DFT results

| Compound | Symmetry | Case | Theory | Remark | Result | measured |
|---|---|---|---|---|---|---|
| infinite-layer CaCuO2 | - | at a pressure of 10 GPa | DFT-PBEsol | - | average volume per atom 10.7 Å³ per atom | - |
| BaCu2S2 | I4/mmm | +2% biaxial strain in the (001) plane | HSEsol | - | calculated Eg^dir 1.055 eV | unstrained BaCu2S2 (α, Pnma): band gap = 2.3 eV |
| ScAlN2 | P-4m2, #115 | +1% biaxial strain parallel to (001) | DFT-PBEsol | - | bulk modulus K 165 GPa | - |
| B2 PdCu | - | - | DFT-r2SCAN | - | bulk modulus K 173 GPa | - |
| AlB2-type MgB2 | - | at a pressure of 10 GPa | DFT (LDA) | - | lowest zone-center optical phonon frequency (negative if imaginary) 386.1 1/cm | - |
| MgCdBeS3 | P3m1, #156 | - | r²SCAN+D3(BJ) | doubtful: it includes the strain energy of another functional's geometry | formation energy from the elements -1.16 eV atom⁻¹ | - |
| Mg2SiGeO6 | R3 | - | PET-OMAD-S (machine-learned potential) | - | shear modulus (VRH average) 107.6 GPa; VRH-averaged elastic modulus E 270.1 GPa; highest phonon frequency at q = 0 for the cell used in the calculation 726.1 1/cm; mixing enthalpy with respect to R-3 MgGeO3 and R-3 MgSiO3 6.480 meV per atom; Poisson's ratio (Hill) 0.255; longitudinal sound velocity vl (polycrystalline) 8.651 km/s | - |
| InAl2N3 | I-4m2, #119 | -1.5% biaxial strain parallel to (001) | GLLB-SC | - | calculated bandgap energy 3.14 eV | - |
| HfMoSi | P3m1, #156 | - | DFT-PBEsol | - | ΘD (elastic) 278.5 K | - |
| ZnO | F-43m, #216 | - | DFT-r2SCAN | - | calculated Eg^dir 1.118 eV | band gap = 3.27 eV (zinc blende) |
| AlSb | - | - | DFT-HSE06 | - | calculated bandgap energy 1.85 eV | band gap = 1.6 eV |
| LaAl2Ge2 | P-3m1 | +1% uniaxial strain along [0001] | DFT-PBEsol | - | phonon resistivity ρph perpendicular to c at T = 300 K 16.28 uOhm cm; c-axis electron-phonon resistivity at 300 K 79.45 uOhm cm; λe-ph 0.344; electron mean free path λ (300 K) 8.149 nm | - |